Within MS-B86bl, the (010) surface of orthorhombic Ag-Sn compound AgSn₅ (Cmmm) (22.0 Å film) is found to have a WF of 4.1 eV. Within HSE, orthorhombic C1 N1 (Pnnm) is found to have an a of 3.913 angstrom, a lattice constant b of 5.261 angstrom and a c-axis lattice parameter of 2.357 angstrom. As measured, it has a = 3.935 Å (single crystal, synchrotron single-crystal XRD, on the paper's own axes). Within GGA-PBEsol, a vanadium-on-Ti substitution in tetragonal Sc-Ti-Ir compound Sc₄TiIr₅ (P4/mmm) (1 in 4) is found to have an a of 3.075 angstrom, a c-axis lattice parameter of 16.80 angstrom, a ⟨d_NN⟩ (dopant site, 8-fold coordination) of 2.645 angstrom and a per-atom volume change ΔV/V_0 of -0.305 %. Within r²SCAN, trigonal radium cadmium arsenide (RaCd₂As₂) (P3̄m1) is found to have an atomic volume of 29 Å³/atom. The (110) surface of TiNb2CN2 (I4/mmm) (8.7 Å film) was studied in HISS, where its density of states N(E) averaged over approximately E_F ± 0.2 eV equals 0.302 states/eV per atom. Li substituting for Pb (site 2 of 3) in Pb3SnS4 (P21/m) (1 in 12) was studied in HSE (remark: doubtful), where its substitutional energy equals -0.6 eV. Within HSE, the (010) surface of orthorhombic Zr-Cu-Ga compound ZrCuGa (Pnma) (4.1 Å film) is found to have a WF of 4.4 eV. Within r²SCAN, Mn6Co2Al7Ge (I4mm) (middle pair) is found to have an a of 5.474 angstrom, a c-axis lattice parameter of 27.64 angstrom and a shortest Ge···Ge pair distance d_min of 3.642 angstrom. Within r²SCAN, stannite-type Cu₂HgSnTe₄ is found to have an a of 6.259 angstrom and a c-axis lattice parameter of 12.37 angstrom. As measured, it has a = 6.191 Å (tetragonal). Within r²SCAN, hexagonal Co-Ni compound CoNi₅ (P6̄m2) (remark: without LO-TO splitting) is found to have a highest-frequency Γ mode without LO–TO splitting of 304 cm⁻¹. Within HSE, the (101̄0) surface of hexagonal calcium palladium antimonide (Ca₂Pd₆Sb₃) (P6̄2m) (6.6 Å film) is found to have a WF of 3.9 eV. The (112̄0) surface of hexagonal Zr-Ag-Al compound ZrAgAl (P6̄m2) (11.2 Å film) was studied in SevenNet-0 (machine-learned potential), where its γ_surf equals 1.3 J/m².